Simulation summary

Crystal	Space group	Functional	Mean atomic volume [Å³ per atom]	measured
Zn2AlIn2MnS8	C2/m	r2SCAN	19.9	-
ordered Mg0.4Cd0.6S0.6Se0.4	Imm2	HSE06	25.7	-
Cu2SiS3	Imm2	PET-OMat-S+D3(BJ) (machine-learned potential)	17.1	-
ordered Cd0.6Hg0.4Se	R3m	r2SCAN	29.1	-
Ba2RhPdGa	P4/nmm	PET-MAD-S 1.6 (machine-learned potential)	29.5	-
Mg3RuPd2Ge3	P-62m	HSE06	16.0	-
ordered Mg0.5Zn0.125Cd0.375Te	C2	r2SCAN	33.6	-
LiGaO2	I-42d	r2SCAN	10.7	LiGaO2 (Pna21): volume 10.75 Å³/atom (diffraction)